Computed values

| formula | space group | system | method | remark | vacuum work function [eV] | measured |
|---|---|---|---|---|---|---|
| Hf3C2N (001) | I4/mmm | 20.6 Å thick film | AM05 | - | 3.14 | - |
| FeCoNi2 | Pmm2 | (110) surface, 8.1 Å film | DFT (PBE) | - | 4.93 | - |
| ScS | - | film, in (110) orientation,, ~9 Å thick, outermost Sc replaced by In | DFT-LDA | - | 3.93 | - |
| Ni2GeSi (100) | Pmn21 | 6.7 Å thick film | DFT (PBEsol) | - | 4.73 | - |
| PdNi (11-20) | R-3m | 9.3 Å thick film | DFT (PBEsol) | - | 4.72 | - |
| GaAl7 | R-3m | (11-20) surface, 4.1 Å film | WC | - | 4.03 | - |
| GeTe3S | Cm | two-dimensional crystal, 2-layer-thick film | DFT-LDA | doubtful | 5.22 | - |
| L10 NiFe | P4/mmm | (110) surface, 10.5 Å film | DFT-LDA | - | 4.98 | - |
| ε-TaN (10-10) | P-62m | 11.9 Å thick film | DFT (PBE) | - | 4.36 | TaN (phase not stated): work function 4.3 eV (film, approximate, gate metal) |
| Pd (001) | - | 13.7 Å thick film | r2SCAN+SOC | - | 5.09 | Pd (Fm-3m): work function 4.99 eV (Richardson value, thermionic emission) |
| C40 TaSi2 (0001) | P6422 | 6.6 Å thick film | vdW-DF2 | - | 4.19 | TaSi2 (P6222): work function 4.71 eV (298 K) |
| CaGa2 (11-20) | P63/mmc | 9.0 Å thick film | DFT (r2SCAN) | - | 3.87 | - |
| TaWSe4 | - | neutral W vacancy in a sheet, 36-atom cell | vdW-DF | - | 5.46 | - |
| TaMoN2 (10-10) | P-3m1 | 5.0 Å thick film | DFT (PBE) | - | 4.63 | - |
| 1T-TaS2 | - | two-dimensional crystal, 5-layer-thick film | DFT-LDA | - | 5.32 | TaS2 (P-3m1): work function 5.2 eV |
| TiNbO4 (010) | Cmmm | 3.4 Å thick film | vdW-DF-C09 | - | 5.17 | - |